First-principles data

* tetragonal CaTaIr (P4/nmm), (1 0 0) face, 6.7 Å thin film: BEEF-vdW (remark: doubtful: it includes the strain energy of another functional's geometry) surface energy per unit area 1.57 J/m2
* Sc3CrS6 (R-3), Br substituting for S, 16.7% Br: r²SCAN+rVV10 net spin magnetic moment per cell 4 Bohr magnetons, largest local magnetic moment (spin contribution) 3.474 Bohr magnetons
* TaSi2 (P3212), Mo substituting for Si, 1 in 18: r²SCAN substitution energy E_sub 2.24 eV
* orthorhombic UFeSi (Pnma), (0 1 0) face, 7.7 Å thin film: HSE theoretical VBM–CBM gap 0.00 eV
* monoclinic CdGa2Se2Te2 (C2), antimony substituting for tellurium (Sb(Te)), 1 out of 10: revM11 theoretical maximum gap around the Fermi energy 5.557 eV, theoretical E_gap (HOMO-LUMO) 5.557 eV, net spin magnetic moment per cell 1 Bohr magnetons
* rhombohedral MgYSc2Zn4 (R-3m): PET-MAD-S 1.6 (machine-learned potential) V/N 19.4 A^3/atom
* tetragonal Rb2TeCl6 (rubidium hexachlorotellurate(IV)) (I4/m): LDA conduction-band effective mass 0.67 m0
* monoclinic BaPt2AsSb (P21/m): WC (remark: doubtful) D(E) averaged from about 0.2 eV below to about 0.2 eV above E_F 0.482 states/eV per atom
* tetragonal Y4AsTe3 (I4/mmm), (1 0 0) face, 15.0 Å thin film: N12 D(E) averaged from about 0.2 eV below to about 0.2 eV above E_F 0.464 states/eV per atom
* Cu2HgSnS4 (I-42m): r²SCAN D_calc 5.589 g/cc, mean distance to the closest neighbouring atom 2.358 Å, a-axis length 5.589 Å, cell length c 10.93 Å, average distance d_avg from S to the 4 nearest atoms 2.408 Å; vs expt.: density = 5.646 g/cm³ (stannite, 300 K, X-ray), a = 5.58 Å (tetragonal)
* MgSc2SnO6 (P-3m1), (10-10) surface, 8.7 Å film: r²SCAN surface energy per unit area 0.88 J/m2
* monoclinic indium digermanate, selenium substituting for indium (Se(In)), 1 out of 6: optB88-vdW (remark: doubtful: it includes the strain energy of another functional's geometry) substitution energy E_sub 5.13 eV
* trigonal Ba3LaTa2O9 (P-3m1), antimony substituting for tantalum (Sb(Ta)), 1 out of 6: r²SCAN+rVV10 (remark: doubtful: the average over energy may be far from the value at the Fermi level itself, and can even change the other way) D(E) averaged from about 0.4 eV below to about 0.4 eV above E_F 0.152 states/eV per atom
* hexagonal CaPtAs (P-6m2), (11-20) face, 8.4 Å thin film: r²SCAN+SOC theoretical VBM–CBM gap 0.00 eV; vs expt.: bulk CaPtAs (I41md): band gap = 0 eV (a metal, no gap)
* hexagonal Sc5Ge3 (P63/mcm), tantalum substituting for germanium (Ta(Ge)), 1 out of 12: GAM substitution energy E_sub 3.59 eV
* trigonal Zr3S3Se2Te (P3m1), tantalum substituting for zirconium (Ta(Zr)) (next to 6 S), 1 out of 12: rev-vdW-DF2 D(E) averaged from about 0.4 eV below to about 0.4 eV above E_F 0.333 states/eV per atom